First-principles data

Within DFT (PBEsol), GaNbO$_4$ (C2/m) (ε$_{biax}$ = +1.5% in the (001) plane) is found to have a lowest optical phonon at the zone centre (negative if imaginary) of 95.08 cm⁻¹, a mean electronic relative permittivity of 4.614 and a long-wavelength refractive index (mean over directions) of 2.148. Within r2SCAN meta-GGA, LaTi$_2$AlC (P4/mmm) is found to have a lattice constant a of 4.341 Å, a lattice constant c of 5.042 Å, a density of 4.783 g/cm³ and a mean distance to the nearest neighbour of 2.420 Å. AlBN$_2$ (R3m) (under 1.5 GPa) was studied in r2SCAN meta-GGA, where its change in volume equals -0.563 %. Within DFT (PBEsol), MgNiP (I4/mmm) is found to have an energy of formation of -0.62 eV per atom. SnNb$_2$O$_6$ (C2/c) ((001)-plane biaxial strain: -4.5%, cell clamped out of plane) was studied in HSE06 hybrid DFT, where its calculated smallest direct gap equals 2.268 eV. Within HSE06 hybrid DFT, Y$_2$Se$_3$ (C2/m) is found to have a calculated band gap of 2.07 eV. Within HSE06 hybrid DFT, La3AuIn2 (P4/mmm) is found to have a calculated band gap of 0.00 eV. Within DFT (PBEsol), MnO (Cmc2$_1$) (ε$_{biax}$ = -2% in the (001) plane) (remark: doubtful: it relaxed to a cell whose proportions differ from the given one's by over 8%) is found to have a net moment of 0.00 μB per atom. PbSnTe$_2$ (Pmmn) was studied in TASK, where its calculated band gap equals 1.02 eV. Within r2SCAN+D3(BJ), TeBr$_3$ (Cm) (remark: without LO-TO splitting) is found to have a top optical phonon of 227 cm⁻¹. 2H-NbSe$_2$ (P6$_3$/mmc) ([1$\bar{1}$00]–[0001] shear strain: +4.5%) was studied in rVV10, where its calculated band gap equals 0.00 eV. In experiments on unstrained NbSe2 (P63/mmc), the band gap is 0 eV (a metal, no gap). CaAuLi (Imm2) was studied in DFT (PBEsol), where its bulk modulus equals 43 GPa.